First-principles data

Crystal	Symmetry	Case	experiment	Method	Remark	Result
ordered In$_{0.5}$Ga$_{0.5}$As(11$\bar{2}$0)	P3m1	6.3 Å thick film	bulk In0.5Ga0.5As (alloy, F-43m): band gap 0.81 eV	LDA	-	calculated minimum direct band gap 1.175 eV
Al5As4Sb	I-4m2	(100) surface, 8.2 Å film	-	PBEsol	-	calculated minimum direct band gap 1.117 eV
dhcp Al(0001)	-	6.9 Å thick film	-	PBE+D3	doubtful	average DOS within approximately ±0.2 eV of the Fermi level 0.314 states/eV per atom
ordered Mo$_{0.25}$W$_{0.75}$Te$_2$	Pm	-	-	rev-vdW-DF2	-	ΔH$_f$ -0.1 eV/atom
ordered Cs$_{0.25}$K$_{0.5}$Na$_{0.25}$	P4/mmm	-	-	PBE+D3(BJ)	-	cell volume per atom 69 Å3/atom
ordered MgSi$_{0.25}$Ge$_{0.75}$N$_2$	P1	-	-	SevenNet-l3i5+D3(BJ) (machine-learned potential)	-	cell volume per atom 12 Å3/atom
WMoS3Te	P3m1	neutral S-on-Mo antisite, 24-atom cell	-	PBE+D3(BJ)	doubtful: the moment doesn't fit the electron count, so bands are partly filled on this k-mesh	calculated HOMO-LUMO gap 0.000 eV
ordered Sn$_{0.5}$Ge$_{0.25}$Si$_{0.25}$	P3m1	-	-	r2SCAN	-	average DOS within approximately ±0.4 eV of the Fermi level 0.125 states/eV per atom
W3Mo	Immm	(010) surface, 6.7 Å film	-	r2SCAN	-	work function Φ 4.9 eV
Si1 Ti1(010)	Cmmm	4.1 Å thick film	-	r2SCAN	-	mean nearest-neighbor separation 2.610 Å; distance between the top and bottom atomic planes of the slab 2.093 Å; shortest nearest-neighbor distance 2.588 Å
MoReS2Se2	Cm	-	-	PBE+D3(BJ)	-	average layer-to-layer distance 6.168 Å
w-AlN(10$\bar{1}$0)	-	13.5 Å thick film	bulk AlN (P63mc): band gap 6.02 eV (298 K, direct)	LDA	-	calculated minimum direct band gap 3.053 eV
hexagonal close-packed Pd(10$\bar{1}$0)	-	4.8 Å thick film	Pd (fcc, Fm-3m): mean surface energy 2.1 J/m²	EAM (force field)	-	surface energy per unit area 1.6 J m⁻²
Sc4AlInN6	Cm	-	-	PBE	-	conduction-band effective mass 0.40 m0
Ag3 Na5 Se4	P$\bar{4}$3m	-	-	r2SCAN	-	calculated band-gap energy 1.0 eV
Ta2MoReS4Te4	Pm	-	-	r²SCAN+rVV10	doubtful	average DOS within approximately ±0.4 eV of the Fermi level 0.253 states/eV per atom
Al2 Rh1 Ru1	P4/mmm	neutral Ru vacancy defect (VRu), supercell size: 32 atoms, reference: pure elements	-	PBEsol	-	formation energy 1.8 eV
Cl3 Sc1	R$\bar{3}$	2D sheet, N = 3 layers	-	PBE+D3(BJ)	-	E$_{vac}$ − E$_{CBM}$ 4.3 eV
O5 P1 Ta1	C2/c	-	-	PBE	-	ΔH$_f$ -2.5 eV/atom
ordered Hf$_{0.25}$Ti$_{0.75}$O$_2$	P1	-	-	MACE-MPA-0+D3(BJ) (machine-learned potential)	-	cell volume per atom 12 Å3/atom
α-Bi$_2$Se$_3$	-	2D sheet, N = 2 layers	Bi2Se3 (tetradymite-type layered, R-3m): optical gap 0.52 eV (few layers, film, 6 layers, optical absorption)	r²SCAN+rVV10	-	calculated band-gap energy 0.7 eV
O6 Sc2 Sn1 Zn1	R3	vanadium at the Sn position, substituted fraction x = 1/4	-	PBEsol	-	calculated largest gap near E$_F$ 2.474 eV; calculated HOMO-LUMO gap 0.000 eV
N5 Sc4 Y1	C2/m	neutral Sc vacancy defect (VSc) (site 1 of 2), supercell size: 30 atoms, reference: pure elements	-	BLYP	doubtful: it includes the strain energy of another functional's geometry	formation energy 8.7 eV
TaSi3C4	P3m1	Nb substituting for Ta, 1 in 4	-	PBE	-	lattice constant a 3.153 Å; c-axis length 10.67 Å; average bond length at the dopant site (4 nearest neighbors) 2.079 Å; change in average atomic volume -0.090 %